Computed values

At the PET-MAD-S 1.6 (machine-learned potential) level, Ga2InAsSb2 [I-4m2, no. 119] (constrained to the InGa2PSb2 lattice) shows a single-crystal elastic constant C44 of 35.46 GPa, a ν_H of 0.296, a v_L (polycrystal) of 4.089 km/s, a polycrystalline transverse sound velocity of 2.200 km/s and a θ_D from the mean sound velocity of 241.8 K.

According to rSCAN, TaSbO5 [I4mm, no. 107] has a CBM effective mass of 0.94 m0.

According to PBE+U, RhCoPb3O6 [C2/c, no. 15] has a cell length a of 8.751 angstrom, a lattice constant b of 9.773 angstrom, a length of lattice vector c of 7.691 angstrom and an interaxial angle β in the conventional cell of 93.50 degrees.

According to PW91, Fe2Hf [Fd-3m, no. 227] has a net magnetization of 0.99 μB per atom. As measured, it has a net moment of 1.12 μB/atom (at 4.2 K).

At the PBEsol level, wurtzite GaP [P63mc] (+4.5% biaxial strain in the (11-20) plane, other dimensions held) shows an avg. NN distance r_NN of 2.402 angstrom, a min. Ga–1NN distance of 2.402 angstrom and a longest Ga–X distance (X = first-shell neighbor) of 2.458 angstrom.

At the PBE level, MgSiAs2 [P3m1, no. 156] shows a crystal density of 3.388 g/cm^3, an avg. NN distance r_NN of 2.405 angstrom, a cell length a of 4.081 angstrom, a length of lattice vector c of 6.871 angstrom and a mean distance between the As site and its first-shell neighbors of 2.486 angstrom.

At the HSE06@PBE level, GeSi2O6 [C222, no. 21] (+2% (100) biaxial strain) shows a computed smallest valence-to-conduction band gap at the same k-point of 6.166 eV.

According to PBE, Bi2Sn3 [Pn-3m, no. 224] (remark: doubtful: the k-mesh, or the interpolation on it, may be too coarse) has a near-Fermi-level density of states (DOS, window half-width ≈ 0.2 eV) of 0.325 states/eV per atom.

At the PBEsol level, TiSr2N2Br2 [I4/mmm, no. 139] (uniaxial [001] strain of +1.6%) shows a cell volume per atom of 19.8 Å3/atom.

At the PBEsol level, Hf2BiKO6 [P4/mmm, no. 123] (remark: doubtful) shows a hole conductivity effective mass (directional harmonic mean) of 1.682 m0.

According to SevenNet-0+D3(BJ) (machine-learned potential), VBiC2 [P6_3mc, no. 186] (remark: doubtful: it relaxed to a cell whose proportions differ from the given one's by over 8%) has a lowest zone-centre optic mode frequency (negative when imaginary) of -25.52 cm⁻¹.

According to PBEsol, Al10W3TaTi2 [P4mm, no. 99] has a near-Fermi-level density of states (DOS, window half-width ≈ 0.4 eV) of 0.503 states/eV per atom.

At the PBEsol level, CoPdSi4 [R-3m] (-2% uniaxial strain along [0001]) (remark: doubtful: the average over energy may be far from the value at the Fermi level itself, and can even change the other way) shows a near-Fermi-level density of states (DOS, window half-width ≈ 0.4 eV) of 0.222 states/eV per atom.

According to PBEsol, Al3SbAs2 [I-4m2, no. 119] has a hole conductivity effective mass (directional harmonic mean) of 0.206 m0, a G_VRH of 35.20 GPa, a Hill-averaged Young's modulus of 89.46 GPa, a single-crystal elastic constant C11 of 119.2 GPa and a single-crystal elastic constant C12 of 27.49 GPa.

According to PBE, TiAgAl2 [P3m1] has a near-Fermi-level density of states (DOS, window half-width ≈ 0.2 eV) of 0.946 states/eV per atom, a direction-averaged Drude plasma frequency of 3.632 eV, a Drude ħω_p (ab-plane component) of 3.794 eV, a ρ_0λ averaged over transport directions of 11.40 10⁻¹⁶ Ω m², an in-plane ρ_0 × λ (⊥ c) of 10.10 10⁻¹⁶ Ω m² and a ρλ along the c-axis of 15.32 10⁻¹⁶ Ω m².

According to PBE, NbTa2Hf3C6 [C2/m, no. 12] (+1% (001) biaxial strain) has a longest Hf–X distance (X = first-shell neighbor) of 2.321 angstrom and a strain along the (001) plane normal of -0.611 %.